rev-vdW-DF2 gives NbSI2 (space group C2) a volume of 31.0 Å³ per atom. r2SCAN+D3(BJ) predicts that Ag2TeCl6 (space group R-3) (+0.5% biaxial strain in the (11-20) plane) has a volume of 25.1 Å³ per atom. r²SCAN gives AlCo3Sc2 (space group P63/mmc) (remark: doubtful: a missing or small moment may come from starting with too little spin, or none) a volume of 13.9 Å³ per atom. MACE-MPA-0+D3(BJ) (machine-learned potential) predicts that CdMgCa2Sr2P4 (space group Cm) (-1% uniaxial strain along [100]) has a volume of 23.6 Å³ per atom. LDA gives K3Tl2AuO2Te (space group P-4m2) a volume of 26.6 Å³ per atom. PBEsol gives TcMgF6 (space group R-3) (at 10 GPa) a volume of 10.6 Å³ per atom. r²SCAN gives Bi2Ag8Sb (space group C2/m) a volume of 21.7 Å³ per atom. HSE06 gives ZrTa2Sr3O9 (space group P-3m1) a volume of 13.4 Å³ per atom. As measured, unstrained HfN (Fm-3m) has a volume of 11.53 Å³/atom (diffraction). SevenNet-l3i5 (machine-learned potential) gives HfN (space group P-62m) (+1.5% biaxial strain in the (0001) plane) a volume of 13.2 Å³ per atom. MEAM (force field) gives MoPd4 (space group I4/m) a volume of 14.8 Å³ per atom. PBEsol predicts that Mg6SeS2Te3 (space group P31m) (+1% biaxial strain in the (0001) plane) has a volume of 28.4 Å³ per atom. TM gives HgMgGe2P4 (space group I-4) (+1.2% uniaxial strain along [001]) a volume of 22.0 Å³ per atom. As measured, C14H6Br2O2 (P-1) at ambient pressure has a volume of 11.91 Å³/atom (100 K, diffraction). HSE06+D3(BJ) predicts that C14H6Br2O2 (space group P-1) (at 6 GPa) has a volume of 9.3 Å³ per atom. PBEsol gives Pt3Co4 (space group Imm2) a volume of 12.6 Å³ per atom. LDA predicts that Zn4RhY (space group F-43m) has a volume of 14.2 Å³ per atom. r²SCAN gives Ta3TiC2Si2 (space group P3m1) a volume of 13.5 Å³ per atom. r²SCAN gives AgZnIn2 (space group R-3m) a volume of 20.6 Å³ per atom. OFR2 gives BiTeSe3 (space group P21/m) (at 6 GPa) a volume of 25.0 Å³ per atom. As measured, unstrained S (P21/c) has a volume of 24.41 Å³/atom (diffraction). PET-OMAD-S+D3(BJ) (machine-learned potential) gives S (space group P21/c) (-1% biaxial strain in the (010) plane) (remark: doubtful: it relaxed to a cell whose proportions differ from the given one's by over 8%) a volume of 20.6 Å³ per atom. PBEsol gives CaSrSe4 (space group P4/nbm) a volume of 25.1 Å³ per atom. Measurements on C12H12N2Te2 (P-1) find a volume of 11.63 Å³/atom (93 K, diffraction). rVV10 gives C12H12N2Te2 (space group P-1) a volume of 11.3 Å³ per atom. As measured, InBr (Cmcm) has a volume of 32.67 Å³/atom (diffraction). PBEsol gives InBr (space group Fm-3m) a volume of 34.2 Å³ per atom. PBEsol gives RhCo4RuMoTa (space group Amm2) (-1.5% uniaxial strain along [100]) a volume of 12.2 Å³ per atom. PET-OMat-S (machine-learned potential) predicts that SiGe (space group R3m) has a volume of 22.0 Å³ per atom.